Computed values

When GaSc2N3 in P-3m1, #164 is calculated with DFT-PBEsol, the atomic volume is 11 Å3/atom.
Measurements on unstrained MgSiN2 (Pna21) find a band gap of 5.6 eV (X-ray emission and absorption). When magnesium silicon nitride (MgSiN2) in P-6m2, #187 (at the lattice parameters of MgGeN2) is calculated with DFT-PBEsol, the theoretical energy band gap is 0.0 eV.
We ran MACE-MPA-0 (machine-learned potential) on Nb4HfC5 in R-3m, #166 and found that its lowest zone-center optical phonon frequency (negative if imaginary) is 93.90 cm-1.
Experiment gives Sb2Te3 (R-3m) a density of 6.44 g/cm³ (298 K). We ran PBE+D3(BJ) on antimony telluride (Sb2Te3) in Pnma, #62 and found that its crystal density is 6.572 g cm⁻³, its mean nearest-neighbor separation is 2.911 angstrom, its unit cell dimension a is 12.49 angstrom, its b is 4.218 angstrom, its c-axis lattice parameter is 12.02 angstrom and its average distance from the Te site to the atoms in its nearest-neighbour shell is 2.944 angstrom.
We ran DFT-PBE on ordered AgTa0.5Nb0.5O3 in R3, #146 and found that its unit cell dimension a is 5.569 angstrom, its c-axis lattice parameter is 13.98 angstrom, its crystal density is 7.768 g cm⁻³, its mean nearest-neighbor separation is 2.033 angstrom, its shortest bond length from Nb to its first coordination sphere is 1.925 angstrom and its longest Nb–X distance (X = first-shell neighbor) is 2.110 angstrom.
Experimentally, Co3Ta (Pm-3m) at ambient pressure has a volume of 12.36 Å³/atom (diffraction). When Co3Ta in P63/mmc, #194 (external pressure of 5 GPa) is calculated with EAM (force field), the atomic volume is 12 Å3/atom.
We ran DFT-PBEsol on Zn3S2Se in P3m1, #156 and found that its atomic volume is 20 Å3/atom.
When AlGaS3 in R32, #155 is calculated with DFT (LDA), the lowest zone-center optical phonon frequency (negative if imaginary) is 102.6 cm-1.